Calculated properties

We ran DFT-r2SCAN on ErIr4B4 (P42/nmc) and found that its formation energy is -0.56 eV per atom.
We ran DFT-r2SCAN on ScPtGa (Pnma) and found that its density is 9.94 g/cm³, its energy above competing phases is -67 meV/atom, its cohesive energy is 5.33 eV/atom and its states at Fermi level is 0.43 per eV per atom.
When SiC: 4H-SiC with 2 O and 1 H added, structure 7c5cb0 is calculated with our DFT code (PBEsol), the energy from the start is -0.07 eV.
When CaMn₂O₅ (C2/m) is calculated with r²SCAN+U, the formation energy is -2.10 eV per atom.
We ran DFT-r2SCAN on In2Ge2O7 (Fd-3m) and found that its theoretical band gap is 2.07 eV. In experiments on In2Ge2O7 (C2/m), the band gap is 4.43 eV.
When GaN: GaN with 1 O added, and 1 Ga and 1 N removed, in charge state −1, structure f26061 is calculated with our DFT code (PBEsol), the energy from the start is 3.18 eV.
When PbHfF₈ (P4/mmm) is calculated with r²SCAN+rVV10, the density is 6.64 g/cm³, the energy above competing phases is 103 meV/atom and the cohesive energy is 4.70 eV/atom.
We ran DFT-r2SCAN on ZnSO₄ (Cmcm) and found that its volume is 11.1 Å³ per atom. In the lab, ZnSO4 (Pnma) shows a volume of 11.48 Å³/atom (diffraction).
We ran DFT-r2SCAN on LuBiO₂Cl₂ (P4mm) and found that its theoretical band gap is 3.37 eV.
We ran DFT-r2SCAN on V₂ZnGaN (P3m1) and found that its volume is 12.3 Å³ per atom.
We ran our DFT code (r²SCAN) on tantalum-doped WS₂ with a dopant concentration of 10^20.4 cm⁻³, annealed at 425 °C after growth at 600 °C, an anion share of 0.6 and a hydrogen partial pressure of 10^−3.5 bar (remark: hydrogen from H2 or its compound with the anion, whichever gives it the lower chemical potential) and found that its log10 of the holes per cm³ is 20.40, its acceptor level is 0.110 eV, its log10 of the solubility per cm³ is 20.43 and its supersaturation is -0.0164 eV.
When Y2Ni2I (R-3m) is calculated with r²SCAN+rVV10, the density is 6.10 g/cm³, the energy above competing phases is 17 meV/atom, the cohesive energy is 4.70 eV/atom and the states at Fermi level is 0.76 per eV per atom.
When the H interstitial in AcRuGa₂ (Cmcm) is calculated with DFT-r2SCAN, the binding energy of one added H atom is 0.34 eV, the volume that one added H atom takes up is -0.6 Å³ and the change of the cell's net moment with one H atom added is 0.00 μB.
When A-type NiSi₂/Si (Pt first, 1/3 Sb in plane 0, doping 3 × 10²⁰ cm⁻³) is calculated with VASP (PBE), the electron barrier is 0.176 eV, the Fermi level's depth in the slab's own bands is 0.00 eV and the log10 of the p-type contact resistivity is -8.69 Ω cm².
We ran DFT-r2SCAN on LiCuNb₂S₄ (R-3m) and found that its energy above competing phases is 61 meV/atom.
When AlOI (Pca2₁) is calculated with DD-r²SCANH with spin-orbit coupling, the excess of the least direct gap over the band gap by DD-r2SCANH is 0.00 eV.